With r²SCAN+U, we obtain for Ce7Ni2O16 (space group I41/amd) a crystallographic density Dx of 6.97 g cm⁻³ and a ΔE vs. competing phases of 94 meV per atom.

With r2SCAN, we obtain for the (203) surface of SrCu2MnN2 (space group P4/nmm) (remark: perhaps lowered by a distortion) a surface energy of 1.23 J m-2.

Calculations on AcRh (space group P63/mmc) with r2SCAN yield a crystallographic density Dx of 10.08 g cm⁻³, a ΔE vs. competing phases of -95 meV per atom, an atomization energy per atom of 5.22 eV per atom and a total density of states (TDOS) at EF of 0.26 per eV per atom.

Calculations on a (010)-oriented surface of Ga4As2O9 (space group Pbam) with r2SCAN yield an ionization potential of 6.70 eV.

With RPBE, we obtain for the (112) surface of Pt2ZnAl (space group I4/mmm) a H adsorption energy (RPBE) of -0.11 eV.

Calculations on the (001) surface of W5Ge3 (space group I4/mcm) with r2SCAN yield a surface energy of 1.66 J m-2.

With HSE06, we obtain for SrSiO2(OH)2 (space group P212121) a computed VBM–CBM gap of 7.05 eV.

Calculations on alpha-CdSO4 (space group Pmn21) with r²SCAN+rVV10 yield a G-modulus of 31 GPa and a Young's modulus of 83 GPa.

Calculations on Cs3TlNi2Te3S (space group P21) with r2SCAN yield a crystallographic density Dx of 5.62 g cm⁻³, a ΔE vs. competing phases of 101 meV per atom and an atomization energy per atom of 3.03 eV per atom.

With r2SCAN, we obtain for LaI2Cl (space group I4/m) a crystallographic density Dx of 4.56 g cm⁻³, a ΔE vs. competing phases of 10 meV per atom and an atomization energy per atom of 4.04 eV per atom.

Calculations on LiCuNi2V2O8 (space group C2/m) with r²SCAN+rVV10 yield a largest local moment of 1.63 Bohr magnetons, a spontaneous magnetization of 0.00 T and a lowest energy among non-FM spin configurations, referenced to FM of -7 meV per magnetic atom.

With r2SCAN, we obtain for Sc3Sb3N2 (space group P-3m1) a crystallographic density Dx of 5.89 g cm⁻³, an atomization energy per atom of 4.86 eV per atom and a total density of states (TDOS) at EF of 0.222 per eV per atom.

Calculations on a (01-12)-oriented surface of Ca2HfP2Se (space group P-3m1) (slab: large) with the study of adsorption in HSE06 (starting from r²SCAN's structures) yield an E_ads of CO (HSE06) of -0.68 eV.

With r2SCAN, we obtain for Rb6Al3H4F11 (space group P-42m) a volume of 18.0 Å^3/atom.

Calculations on NbMn2Co4Sb4 (space group P4/mmm) with r2SCAN yield a computed VBM–CBM gap of 0.00 eV.

Experiment gives K2BeF4 (Pnma) a volume of 14.41 Å³/atom (diffraction). With PBEsol, we obtain for dipotassium tetrafluoroberyllate (space group Pnma) a volume of 14.5 Å^3/atom.

With r2SCAN, we obtain for AgW4N6 (space group Pmm2) a magnetic moment per atom of 0.00 μ_B/atom.

With optB86b-vdW, we obtain for BiO(NO3) (space group Cmme) a volume of 13.8 Å^3/atom.

With r2SCAN, we obtain for Ta8SbSe (space group Pmm2) a magnetic moment per atom of 0.00 μ_B/atom.

With r²SCAN+rVV10, we obtain for Te17Se12 (space group P1) an enthalpy of formation of 0.10 eV per atom.

With r2SCAN, we obtain for Li18CaMg2Hf6Zr6N24 (space group P-3m1) an enthalpy of formation of -1.41 eV per atom.

Calculations on ZnInAl4As5Te (space group Pmc21) (carriers: holes) with HSE06 yield a minimum effective mass of holes over all directions at the HSE06 level of 0.38 m_0, a HSE06 hole effective mass along the heaviest direction of 1.12 m_0, an assured m*_DOS,h (HSE06) of 0.47 m_0, a hole Fermi surface complexity factor (HSE06) of 0.8, an assured hole Fermi surface complexity factor (HSE06) of 0.8 and a minimum vertical separation between the two highest valence bands near the VBM (HSE06) of 0.07 eV.

With r2SCAN, we obtain for LuMg2SbO6 (space group R-3) a magnetic moment per atom of 0.00 μ_B/atom.

With r²SCAN+U, we obtain for nickel gallium oxide (space group P21/m) a crystallographic density Dx of 6.12 g cm⁻³ and a ΔE vs. competing phases of 49 meV per atom.

Calculations on silicon(IV) sulfide (space group Fdd2) with r2SCAN yield an electronic dielectric permittivity εel (r2SCAN meta-GGA) of 4.38.

Calculations on CuGeSiO5 (space group P21/m) with r²SCAN+U+rVV10 yield a computed VBM–CBM gap of 2.66 eV.

With RPBE, we obtain for a (001)-oriented surface of MgCr4Pd5Pt2 (space group P4/mmm) an O adsorption energy (RPBE) of 0.44 eV, an adsorption energy of CO calculated with the RPBE functional of -1.08 eV and a difference in adsorption energy (O minus CO) calculated with the RPBE functional of 1.52 eV.

With r2SCAN, we obtain for Li2MnTe2 (space group P-3m1) a G-modulus of 18 GPa and a Young's modulus of 48 GPa.

With r²SCAN+U, we obtain for Na2NiIrO6 (space group R3) a largest local moment of 1.05 Bohr magnetons, a spontaneous magnetization of 0.00 T and a lowest energy among non-FM spin configurations, referenced to FM of -10 meV per magnetic atom.

Calculations on Ti2TcFe (space group Fm-3m) with r2SCAN yield an incompressibility of 170 GPa.

With r²SCAN, harmonic, we obtain for In2VO4(AsO4) (space group Amm2) a r2SCAN-calculated lowest optical vibrational frequency at Γ (minus sign for imaginary modes) of 103 1/cm, a r2SCAN wavenumber of the highest optical mode at Γ excluding the non-analytical term of 936 1/cm, a r2SCAN frequency of the softest cell-doubling mode (imaginary shown as negative) of 60 1/cm, a frequency of the leading phonon instability in r²SCAN (negative, 0 if no mode is unstable) of 0 1/cm, a highest frequency in the r²SCAN phonon dispersion of 985 1/cm and an average phonon frequency (r2SCAN) of 395 1/cm.

Calculations on a (10-12)-oriented surface of Sc5Zr5N4 (space group P-3m1) with r2SCAN yield a WF of 3.25 eV.